Simulation summary

BaAg$_{2}$SnS$_{3}$Se in #1
functional: PET-MAD-S 1.6 (machine-learned potential)
bulk modulus: 36 GPa

MgHN in Ama2
functional: PBEsol
volume: 9.5 Å³/atom
experiment: MgHN (P6/m): volume = 11.87 Å³/atom (300 K, diffraction)

MgAu$_{3}$In$_{2}$ in #164
functional: r2SCAN
volume: 19.8 Å³/atom

KTlCu2Br4 in I222
functional: DD-RSH-CAM
theoretical band gap: 5.17 eV